Compound  Space group  Functional  Volume [Å³ per atom]  experiment
potassium gold antimonide (K3Au3Sb2)  R-3m, rhombohedral  r²SCAN+rVV10  29.4  volume = 29.83 Å³/atom (diffraction)
lanthanum tin telluride (La2SnTe)  I4_1/amd, tetragonal  r²SCAN  35.3  -
FeLi2SiO4  Pmn2_1, orthorhombic  r²SCAN  10.2  volume = 10.44 Å³/atom (diffraction)
chalcopyrite ZnSiAs2  -  HSE06+D3  20.8  -
Ge3SbTe6  P2_1/m, monoclinic  r²SCAN+D4  30.6  -
CdSiAsP  I2_12_12_1, orthorhombic  HSE06  22.6  -
nickel gallium oxide (Ni2GaO4)  Imma, orthorhombic  HSE06  9.8  -
KLi2O3H3  P2_1/m, monoclinic  r²SCAN+rVV10  9.2  -
In2TeS4  I4/m, tetragonal  r²SCAN+rVV10  25.6  -
Li2AgF3  P-3m1  r²SCAN+rVV10  9.8  -
NiAl5 intermetallic  I4/mcm, tetragonal  r²SCAN  15.5  -
fluorite-type LaH2  Fm-3m  r²SCAN  15.2  volume = 15.17 Å³/atom (diffraction)
silver chromium sulfide (AgCr2S4)  Fd-3m, cubic  r²SCAN  18.6  -
YB5O9  P2_1/c, monoclinic  r²SCAN  9.2  -
Ti4SiN3  P6_3/mmc, hexagonal  PBEsol  10.7  -
lanthanum iridium oxide (LaIrO3)  Pnma, orthorhombic  r²SCAN  12.7  -
magnesium manganese boride (Mg4MnB10)  P6/mmm, hexagonal  r²SCAN  9.2  -
CrReOF5·4H2O  P21  r²SCAN+U+rVV10  8.7  -
actinium platinum boride (AcPt2B)  P6_222, hexagonal  r²SCAN  18.9  -
ordered ZnTe0.5S0.5  P-4m2, tetragonal  HSE06+D3  23.2  -
magnesium mercury cadmium telluride (MgHg2CdTe4)  I-42m, tetragonal  r²SCAN+rVV10  34.3  -
potassium vanadium telluride (K2V3Te6)  C2/m, monoclinic  r²SCAN+rVV10  30.1  -
Fe2Ga intermetallic  Pnma, orthorhombic  r²SCAN  12.4  -
zirconium niobium carbide (ZrNb2C2)  Immm, orthorhombic  r²SCAN  14.2  -
HPOCl3AsF6  Pnma, orthorhombic  r²SCAN+rVV10  16.4  -
Mg2TeO5  Cmcm, orthorhombic  r²SCAN  12.2  -
Lu2Rh3Al9  Cmcm  r²SCAN  16.2  -
Fe3CoGa  Cm  r²SCAN  12.0  -
Zr2Be17 intermetallic  R-3m, rhombohedral  r²SCAN  9.4  -
niobium vanadium phosphide (NbV2P)  Cmcm, orthorhombic  r²SCAN  14.0  -
scandium indium telluride (ScInTe2)  R-3m, rhombohedral  r²SCAN+rVV10  30.1  -
yttrium bismuth telluride (YBiTe3)  R3m, rhombohedral  r²SCAN+rVV10  34.5  -